Calculated properties

1. orthorhombic Bi4Nb3Ta [Pmm2, orthorhombic]: LAK cell volume per atom 24 Å³/atom
2. tetragonal AlNO4 [I-4, tetragonal]: DFT-LDA B0 57 GPa
3. rhombohedral Sb [R-3m, rhombohedral]: vdW-DF-C09 cell volume per atom 31 Å³/atom [observed: volume 30.21 Å³/atom (299 K, diffraction)]
4. trigonal CrMnPBi [P3m1, trigonal]: PET-OMat-S (machine-learned potential) Hill shear modulus 34.03 GPa, E_VRH 86.49 GPa, C11 98.50 GPa, C12 50.87 GPa, C13 33.84 GPa, C33 132.7 GPa
5. PdSn4 [Ccce], -0.5% uniaxial strain along [001]: r2SCAN meta-GGA near-Fermi-level density of states (DOS, window half-width ≈ 0.2 eV) 0.333 states/eV per atom, ΔE vs. the undeformed cell 0.184 meV per atom, σ (uniaxial, tension positive) -0.384 GPa
6. monoclinic Zr2N2O [C2/m, monoclinic]: r2SCAN meta-GGA E_f -2.4 eV/atom
7. c-HfO2: GW (G₀W₀@PBE) theoretical E_gap 5.2 eV [observed: HfO2 (phase not stated): band gap 5.8 eV]
8. orthorhombic NiPtPdMn [Pmmm, orthorhombic], at a pressure of 4 GPa: PET-OMat-S (machine-learned potential) cell volume per atom 14 Å³/atom